Task: estimate the HSE06 result for BeCu2GeS4 [I-4] (-1.5% biaxial strain in the (001) plane, other dimensions held).
Answer: absorption edge at α = 10 μm⁻¹ 3.216 eV, reflectance (589 nm) 20.52 %, n(589 nm) 2.656, extinction coefficient at 589 nm 0.000, n(193 nm) 2.874 and extinction coefficient at 193 nm 1.209

Q: What does PET-OMat-S (machine-learned potential) give for RuTa2 [C2/m, #12] (+2.4% uniaxial strain along [100], other dimensions held)?
A: The ΔE vs. the undeformed cell is 8.343 meV/atom and the stress along the uniaxial loading direction (positive for tension) is 6.423 GPa.

Q: What does HSE06 give for Au2BaGeS2Se2 [P21212, #18]?
A: The calculated minimum direct band gap is 1.715 eV.

Task: estimate the r2SCAN result for Sr2GeO2Se2 [C2/m, #12].
Answer: harmonic average of the effective mass of holes over crystal directions 0.838 m_e

Q: What does r2SCAN give for Pb6STe5 [C2/m] (+2% biaxial strain in the (010) plane)?
A: The harmonic average of the effective mass of holes over crystal directions is 0.161 m_e, the ΔE vs. the undeformed cell is 6.610 meV/atom and the mean in-plane stress σ∥ (positive = tensile) is 1.550 GPa.

Task: estimate the LDA result for Mo4S5Se2Te [P3m1, #156] (remark: doubtful: it includes the strain energy of another functional's geometry).
Answer: formation enthalpy -0.9 eV atom⁻¹

Task: estimate the vdW-DF3-opt2 result for monteponite (cadmium(II) oxide).
Answer: atomic volume 13 Å3/atom
In experiments on it, the volume is 12.94 Å³/atom (diffraction).

Q: What does PBEsol give for MgCaSrPAs [Cmc21, #36] (+3.6% biaxial strain in the (100) plane)?
A: The average electron effective mass is 0.36 m_e.

Task: estimate the LDA result for Ag8Ni [I4/mmm].
Answer: D(E) averaged from about 0.2 eV below to about 0.2 eV above EF 0.321 states/eV per atom

Q: What does HSE06 give for InRuHfSc [P4mm, #99]?
A: The atomic volume is 19 Å3/atom.

Q: What does r2SCAN+D3(BJ) give for VTe2 [R3m] (at 1.5 GPa)?
A: The atomic volume is 25 Å3/atom.
In the lab, VTe2 (C2/m) at ambient pressure shows a volume of 24.47 Å³/atom (diffraction).

Q: What does HSE06 give for Mn2CaAs2 [P4/nmm, #129] (remark: not the ground state; doubtful)?
A: The D(E) averaged from about 0.2 eV below to about 0.2 eV above EF is 0.147 states/eV per atom.

Task: estimate the PBEsol result for ZnCd2Se2Te [I-4m2, #119].
Answer: formation enthalpy -0.5 eV atom⁻¹

Q: What does PBEsol give for Pt8Nb3Hf [Immm, #71]?
A: The atomic volume is 16 Å3/atom.

Q: What does rVV10 give for MoV2Se6 [P-1, #2] (C2/m order)?
A: The D(E) averaged from about 0.4 eV below to about 0.4 eV above EF is 0.492 states/eV per atom.

Task: estimate the HSE06 result for MgZnS2 [Cc].
Answer: density ρ 3.005 g/cm³, average nearest-neighbor distance ⟨dNN⟩ 2.374 Å, a-axis lattice constant 13.56 Å, unit cell dimension b 7.839 Å, c 6.782 Å and lattice angle β of the conventional cell 109.4 deg

Q: What does optB88-vdW give for Ga4In3PtSr2 [P-4m2, #115]?
A: The formation enthalpy is -0.4 eV atom⁻¹.

Q: What does PBEsol give for FeMn5 [P4/mmm] (on the lattice of FeNi5) (remark: doubtful)?
A: The average nearest-neighbor distance ⟨dNN⟩ is 2.455 Å and the average nearest-neighbor distance at the 12-coordinate Mn site is 2.460 Å.

Q: What does optB88-vdW give for Ti3GeO [Pm-3m] (remark: doubtful: it includes the strain energy of another functional's geometry)?
A: The formation enthalpy is -1.3 eV atom⁻¹.

Task: estimate the HSE06 result for Na2ZnSnSe4 [I-42m].
Answer: calculated band gap Eg 2.4 eV

Q: What does LDA give for Pb2BiI [R-3m]?
A: The VRH shear modulus G is 19.90 GPa, the Hill Young's modulus EH is 51.15 GPa, the second-order elastic constant C11 is 68.46 GPa, the second-order elastic constant C12 is 23.91 GPa, the second-order elastic constant C13 is 31.18 GPa and the second-order elastic constant C33 is 49.36 GPa.

Q: What does PBEsol give for hafnium germanate [C2/m, #12]?
A: The average electron effective mass is 0.48 m_e.

Q: What does MACE-MPA-0 (machine-learned potential) give for PbScIO6 [P312, #149]?
A: The VRH shear modulus G is 37.84 GPa, the Hill Young's modulus EH is 98.54 GPa, the second-order elastic constant C11 is 164.4 GPa, the second-order elastic constant C12 is 87.66 GPa, the second-order elastic constant C13 is 42.93 GPa and the second-order elastic constant C33 is 106.5 GPa.

Q: What does PBEsol give for Be2Ge [Fm-3m, #225]?
A: The incompressibility is 97 GPa.

Task: estimate the HSE06 result for HgZnMg4As4 [P3m1, #156].
Answer: atomic volume 21 Å3/atom

Task: estimate the HISS result for Mn3As [Pm-3n, #223].
Answer: D(E) averaged from about 0.2 eV below to about 0.2 eV above EF 0.517 states/eV per atom, spin polarization P close to the Fermi level -71.01 % and largest local magnetic moment (spin contribution) 3.450 μB

Q: What does SevenNet-l3i5 (machine-learned potential) give for Fe2CuAgO4 [P-6m2, #187]?
A: The incompressibility is 134 GPa.

Task: estimate the PET-OMat-S (machine-learned potential) result for SnFeNbLi [F-43m, #216] (+0.5% biaxial strain in the (001) plane).
Answer: atomic volume 15 Å3/atom

Q: What does GW (G₀W₀@r2SCAN) give for germanium(IV) sulfide [P21/c, #14] (on the lattice of SiS2)?
A: The calculated minimum direct band gap is 3.812 eV.

Task: estimate the SevenNet-0 (machine-learned potential) result for NiPtFe2N [P4/mmm, #123] (at 10 GPa).
Answer: VRH shear modulus G 68.47 GPa, Hill Young's modulus EH 182.8 GPa, second-order elastic constant C11 314.7 GPa, second-order elastic constant C12 109.3 GPa, second-order elastic constant C13 131.9 GPa and second-order elastic constant C33 287.6 GPa

Task: estimate the r2SCAN result for In3CuAg12 [P4/mmm, #123] (-1.2% uniaxial strain along [110]).
Answer: D(E) averaged from about 0.4 eV below to about 0.4 eV above EF 0.297 states/eV per atom and stress along the uniaxial loading direction (positive for tension) -1.408 GPa

Q: What does GW (G₀W₀@HSE06) give for Zn2Ba4PNAs2 [Pm, #6] (-0.5% biaxial strain in the (001) plane)?
A: The calculated minimum direct band gap is 1.317 eV.